First-principles data

Ir9NbTi2 [P-3m1]; GGA-PBEsol; volume per atom: 14.3 A^3/atom
BiAgRb2Cl6 [Fm-3m]; r²SCAN; volume per atom: 30.9 A^3/atom
GaPdRuHf [I-4m2]; TM; volume per atom: 15.4 A^3/atom
ordered Cd0.4Hg0.4Zn0.2Se [R3m], biaxial ε∥ = +2.4%, (10-10) plane; BEEF-vdW; volume per atom: 30.4 A^3/atom
ordered VW0.5Mo0.5 [Fm-3m], at 1.5 gigapascals; r²SCAN; volume per atom: 14.3 A^3/atom
Li2NbAsO6 [R-3]; HSE; volume per atom: 9.5 A^3/atom
GaMgPt2 [P4/mmm]; DFT-LDA; volume per atom: 14.6 A^3/atom
Sr2Sb [I4/mmm]; GAM; volume per atom: 40.1 A^3/atom [lab value: volume = 36.29 Å³/atom (diffraction)]
ordered In0.6Al0.4P0.6As0.4 [Imm2], biaxial ε∥ = -2%, (001) plane; r²SCAN; volume per atom: 24.0 A^3/atom
ordered Hg0.25Zn0.75S0.5Se0.5 [Pmm2]; GGA-PBEsol; volume per atom: 22.2 A^3/atom
Ga3IrLa [I4mm]; MACE-MPA-0 (machine-learned potential); volume per atom: 20.4 A^3/atom
Zr2La2O5Te2 [I4/mmm], at 6 gigapascals; r²SCANh+SOC; volume per atom: 19.3 A^3/atom
CoIrGe2Si2 [R-3m]; HSE; volume per atom: 14.7 A^3/atom
ordered Mg0.75Hg0.25Se [P-43m], biaxial ε∥ = +0.8%, (111) plane; PBEsol+D3(BJ); volume per atom: 26.8 A^3/atom
AlRuY [P-6m2]; GGA-PBEsol; volume per atom: 19.1 A^3/atom
CdS [R3m]; Stillinger-Weber (force field); volume per atom: 24.8 A^3/atom [lab value: CdS (F-43m): volume = 24.81 Å³/atom (diffraction)]
ZnCaOS [P3m1]; r²SCAN; volume per atom: 17.2 A^3/atom
K4FrBr5 [Immm], under uniaxial strain of +3.6% in the [010] direction; GGA-PBEsol; volume per atom: 39.4 A^3/atom
InMg2AgO4 [I-42m]; HSE; volume per atom: 13.9 A^3/atom
BiCuSeO [P4/nmm], at 12 GPa; PET-OMAD-S (machine-learned potential); volume per atom: 15.1 A^3/atom
CaBi2ZrO6 [R3], at 4.5 GPa; r²SCAN; volume per atom: 14.3 A^3/atom
BaSrCa2P2O [I4mm], -0.5% uniaxial strain along [001]; MACE-MPA-0 (machine-learned potential); volume per atom: 24.9 A^3/atom
VZr2Se3Te3 [P3m1]; r²SCAN+rVV10; volume per atom: 26.7 A^3/atom
Al2Pt2LaSc [P-3m1], at 8 gigapascals; r²SCAN; volume per atom: 18.9 A^3/atom
AlPdTi [P-62m]; MACE-MPA-0 (machine-learned potential); volume per atom: 15.8 A^3/atom
NiRhHg3Mg [C2/m], at 12 gigapascals; BLYP; volume per atom: 19.5 A^3/atom
V2NbTa2 [Amm2]; GGA-PBEsol; volume per atom: 15.8 A^3/atom
PbTiZrO2 [Cmcm]; r²SCAN; volume per atom: 15.9 A^3/atom
SrCN2 [C2/m]; GGA-PBEsol; volume per atom: 16.9 A^3/atom [lab value: SrCN2 (R-3m): volume = 17.12 Å³/atom (293 K, diffraction)]
zinc-blende Si0.5Ge0.5, biaxial ε∥ = -1%, (110) plane; SevenNet-0 (machine-learned potential); volume per atom: 21.7 A^3/atom
MgBa4Se5 [R-3m]; r²SCAN; volume per atom: 33.1 A^3/atom
ordered In0.5Ga0.5As0.25Sb0.75 [Cm], at 3 gigapascals; r²SCAN+D3(BJ)+SOC; volume per atom: 28.3 A^3/atom